N12 gives Cu$_{2}$ZnSiS$_{2}$Te$_{2}$ in Fmm2, #42 a cell volume per atom of 21.6 Å^3/atom.

HSE06 predicts that a neutral Al vacancy (site 1 of 2) in ScAl5N6 in P31m (36-atom cell, from the pure elements) has an E$_{f}$ of 9.52 eV.

SevenNet-0 (machine-learned potential) predicts that iodine at the selenium position (next to 1 Sn and 2 V) in VSnS$_{2}$Se$_{2}$ in Cm, #8 (1 in 12) (remark: doubtful: it includes the strain energy of another functional's geometry) has an energy of substitution of -0.22 eV.

r²SCAN+D3(BJ) predicts that iridium at the copper position in CuC$_{2}$N$_{3}$ in Cmcm, #63 (1 in 6) has an energy of substitution of 2.86 eV.

r²SCAN gives iridium at the iron position in FePt$_{3}$ in P4/mmm, #123 (1 in 8) an average DOS within approximately ±0.4 eV of the Fermi level of 0.829 states/eV per atom, a spin polarization near the Fermi level of -2.62 %, a M$_{tot}$ per cell of 4.809 Bohr magnetons and a largest local magnetic moment (spin contribution) of 3.535 Bohr magnetons.

r²SCAN gives rhenium at the zinc position in ilmenite-type ZnSnO$_{3}$ (1 in 8) a M$_{tot}$ per cell of 3 Bohr magnetons.

HSE06 gives hafnium at the indium position (site 2 of 3) in Pt$_{3}$In$_{2}$ in P6$_{3}$/mmc, #194 (1 in 16) an energy of substitution of -1.02 eV.

r²SCAN gives the (100) surface of In2Ga3PAs4 in Imm2 (8.2 Å film) a surface formation energy of 0.64 J m-2.

r²SCAN gives silver at the magnesium position in BaCaMgAu$_{2}$ in I$\bar{4}$m2, #119 (1 in 5) an energy of substitution of -0.07 eV.

SCAN gives Cd$_{3}$STe$_{2}$ in Imm2, #44 (remark: doubtful: it includes the strain energy of another functional's geometry) an E$_{f}$ of -0.56 eV per atom.

r²SCAN predicts that a neutral strontium vacancy in SrPdRhGe$_{2}$ in P4/nmm, #129 (30-atom cell) has an average outward relaxation of the first-neighbor shell around the defect of -0.025 Å and a largest host-atom relaxation distance of 0.062 Å.

r²SCAN gives V$_{4}$Co$_{3}$Ru in Im$\bar{3}$m, #229 an E$_{f}$ of -0.20 eV per atom.

BLYP predicts that the (11$\bar{2}$0) surface of ordered Sn$_{0.25}$Ge$_{0.75}$ in R$\bar{3}$, #148 (15.5 Å film) has an electron work function of 4.25 eV.

Measurements on undoped CuAlSe2 (chalcopyrite, I-42d) find a band gap of 2.67 eV. HSE06 predicts that platinum at the copper position in chalcopyrite CuAlSe$_{2}$ in I$\bar{4}$2d, #122 (1 in 8) has a calculated largest energy gap near the Fermi level of 1.133 eV, a calculated energy separation between the highest filled and lowest empty states of 0.000 eV, a M$_{tot}$ per cell of 1 Bohr magnetons and a largest local magnetic moment (spin contribution) of 0.499 Bohr magnetons.

r²SCAN+rVV10 gives Sn2SeSTe2 in Pm an average DOS within approximately ±0.4 eV of the Fermi level of 0.241 states/eV per atom and an enthalpy of mixing ΔH$_{mix}$ from the P21/m end members SnSTe and SnSeTe of 1.589 meV atom⁻¹.

HISS gives the (010) surface of In$_{4}$GaPSb$_{4}$ in Cm, #8 (8.9 Å film) an IP of 5.24 eV.

r²SCAN predicts that Si substituting for Al in Ca2MnAlO5 in Cm (1 in 4) has a cell parameter a of 7.660 Å, a unit-cell parameter b of 14.85 Å, a unit-cell parameter c of 5.281 Å, a mean distance between the dopant and its 4 nearest neighbours of 1.647 Å and a volume change per atom of 1.451 %.

r²SCAN predicts that ordered Ba$_{0.25}$Sr$_{0.75}$O in Cmmm, #65 has a cell parameter a of 7.450 Å, a unit-cell parameter b of 10.52 Å and a unit-cell parameter c of 3.715 Å.

r²SCAN gives the (010) surface of Sr$_{2}$GeO$_{4}$ in Fddd, #70 (5.2 Å film) an EA of 2.33 eV.

PBEsol predicts that the (010) surface of Mg$_{2}$TaN$_{3}$ in C2/m, #12 (9.2 Å film) has an IP of 4.62 eV.

HSE06 gives silver at the copper position (next to 10 Cu and 2 Ti) in TiCu$_{8}$ in I4/mmm, #139 (1 in 24) an average DOS within approximately ±0.4 eV of the Fermi level of 0.465 states/eV per atom.

As measured, undoped Sn2TiO4 (P42/mbc) has a band gap of 1.5 eV (powder, surface photovoltage spectroscopy). HSE06 gives tantalum at the titanium position in Sn$_{2}$TiO$_{4}$ in P4$_{2}$/mbc, #135 (1 in 4) (remark: doubtful) a calculated largest energy gap near the Fermi level of 0.725 eV.

PBEsol predicts that the (010) surface of Pb5Sn2S7 in P-1 (13.0 Å film) has an IP of 4.39 eV.

HSE06 predicts that neutral antisite nitrogen on the carbon sublattice in HfTi$_{4}$C$_{2}$N$_{3}$ in C2/m, #12 (30-atom cell) has an average DOS within approximately ±0.4 eV of the Fermi level of 0.273 states/eV per atom.

optB88-vdW gives a neutral Ta vacancy in TaPd6Bi in P4/mmm (32-atom cell, from the pure elements) (remark: doubtful: it includes the strain energy of another functional's geometry) an E$_{f}$ of 1.42 eV.

r²SCAN gives Hf substituting for Ti in TiBi4 in C2/c (1 in 6) an average DOS within approximately ±0.4 eV of the Fermi level of 0.605 states/eV per atom.

r²SCAN gives the (100) surface of YZrAs in I4/mmm, #139 (4.0 Å film) an average DOS within approximately ±0.2 eV of the Fermi level of 1.362 states/eV per atom.

HSE06 gives neutral interstitial nitrogen in Ti$_{3}$InN in Cmmm, #65 (30-atom cell) an average DOS within approximately ±0.4 eV of the Fermi level of 0.482 states/eV per atom.

r²SCAN+D3(BJ)-ATM predicts that oxygen at the nitrogen position (next to 2 Hf and 4 Zr) in Hf$_{2}$Zr$_{2}$N$_{3}$ in P$\bar{1}$, #2 (1 in 12) has an energy of substitution of -1.31 eV.

HSE06 gives a neutral niobium vacancy in LaNbSi$_{3}$ in P6$_{3}$/mmc, #194 (30-atom cell, from the pure elements) (remark: doubtful: it includes the strain energy of another functional's geometry) an E$_{f}$ of 3.59 eV.

vdW-DF3-opt2 predicts that a neutral zinc vacancy (next to 6 Sc and 3 Zn) in ScZn$_{2}$ in P$\bar{6}$2m, #189 (27-atom cell, Sc-rich) (remark: doubtful: it includes the strain energy of another functional's geometry) has an E$_{f}$ of 0.98 eV.

HSE06 predicts that the (11$\bar{2}$0) surface of CsMnInCl$_{6}$ in P312, #149 (13.1 Å film) has an EA of 3.54 eV.